Computed values

[HSE06+D3(BJ)] H5AsCl2 in Imm2 (remark: without LO-TO splitting): highest-frequency Γ mode without LO–TO splitting = 2231 cm⁻¹
[HSE06 hybrid DFT] Ba2CoZnN2 in Pmmm: net magnetization = 0.00 μB per atom
[evGW0@r²SCAN] InGa3BP5 in R3m, ε_biax = -1.5% in the (11-20) plane: calculated minimum direct energy gap = 0.918 eV
[r2SCAN meta-GGA] Au2HgSiSSe3 in Cm: E_f = -0.22 eV/atom
[GGA-PBEsol] Ti2Pt3 in Cmcm: atomic volume = 15.2 Å3/atom
[GGA-PBEsol] Ti2Ru4Ni2Al3Si in I4mm, -1% biaxial strain in the (001) plane: calculated band gap Eg = 0.00 eV
[MACE-MPA-0 (machine-learned potential)] ordered Ga0.5Al0.5As0.25Sb0.75 in C2: bulk modulus B = 53 GPa
[GGA-PBEsol] SrNiGe2 in Cmcm: atomic volume = 19.3 Å3/atom
[HSE06 hybrid DFT] MnP-type zirconium monotelluride in Pnma, strained +4.5% in shear between [010] and [001]: density of states within about 0.2 eV of the Fermi energy = 0.296 states/eV per atom
[MACE-MPA-0 (machine-learned potential)] BaGe5 in P6/mmm: bulk modulus B = 47 GPa
[DFT-LDA] RuPd2NiSi4 in Pm: E_f = -0.60 eV/atom
[r²SCAN+rVV10+SOC] CoPtNi2Si4 in I4mm, ε_biax = -2.4% in the (001) plane: atomic volume = 11.6 Å3/atom
[GGA-PBEsol] PrFe2C2 in I4/mmm: E_f = -0.35 eV/atom
[r²SCAN-L] V2Pt3S4Se6 in P3m1: net magnetization = 0.16 μB per atom
[GGA-PBEsol] Ti5C2N3 in Immm: density of states within about 0.2 eV of the Fermi energy = 0.348 states/eV per atom, shear modulus (VRH average) = 209.6 GPa, isotropic Young's modulus in the Voigt–Reuss–Hill (VRH) scheme = 505.9 GPa, Poisson's ratio from the Hill-averaged bulk and shear moduli = 0.207, longitudinal wave speed cL in a polycrystal = 10.32 km/s, transverse sound velocity vt of the polycrystalline aggregate = 6.275 km/s [experimental value: Ti5C2N3 (alloy, Fm-3m): Young's modulus 459 GPa (298 K, sound velocity), Poisson's ratio 0.212 (298 K, sound velocity); TiC0.40N0.60 (alloy, Fm-3m): shear modulus 199 GPa (296 K, surface Brillouin scattering)]
[MACE-MPA-0 (machine-learned potential)] YAgCuPb in F-43m: atomic volume = 21.5 Å3/atom